FePb2TaO6 in Fm-3m by PBEsol (remark: not the ground state; without LO-TO splitting) => top zone-centre optical mode 808 cm⁻¹
halite (sodium chloride) by r2SCAN+D3(BJ) (remark: without LO-TO splitting) => top zone-centre optical mode 190 cm⁻¹ [experimental value: NaCl (Fm-3m): highest zone-centre phonon = 164 cm⁻¹ (film, far-infrared transmission)]
Ir1 Mo1 Si1 in F-43m, in the MoCoSi lattice by PET-OMat-S (machine-learned potential) (remark: without LO-TO splitting) => top zone-centre optical mode 390 cm⁻¹
NbN in Fm-3m by SevenNet-l3i5 (machine-learned potential) (remark: without LO-TO splitting) => top zone-centre optical mode 372 cm⁻¹
Au1 La3 in P6<sub>3</sub>/mmc by PET-OMat-S (machine-learned potential) (remark: without LO-TO splitting) => top zone-centre optical mode 106 cm⁻¹
Cu1 Ru2 in Fm-3m by PBE (remark: without LO-TO splitting) => top zone-centre optical mode 286 cm⁻¹
Mg1 Pb2 S2 Se1 in Imm2 by MACE-MPA-0 (machine-learned potential) (remark: without LO-TO splitting) => top zone-centre optical mode 231 cm⁻¹
Ag2PbAsI in P3m1 by SCAN (remark: without LO-TO splitting) => top zone-centre optical mode 193 cm⁻¹
ordered Sr<sub>0.5</sub>Ca<sub>0.5</sub>O in R-3m by rigid-ion Morse (force field) (remark: without LO-TO splitting) => top zone-centre optical mode 509 cm⁻¹
MgAlCH in P4/mmm, +1.5% uniaxial deformation along [110], cell otherwise fixed by SevenNet-0 (machine-learned potential) (remark: doubtful: it relaxed to a cell whose proportions differ from the given one's by over 8%; without LO-TO splitting) => top zone-centre optical mode 1124 cm⁻¹
Tm4MgHgS8 in F-43m by MACE-MPA-0 (machine-learned potential) (remark: without LO-TO splitting) => top zone-centre optical mode 320 cm⁻¹
Ge1 Pd1 Pt5 Si5 in Pmm2 by MACE-MPA-0 (machine-learned potential) (remark: without LO-TO splitting) => top zone-centre optical mode 370 cm⁻¹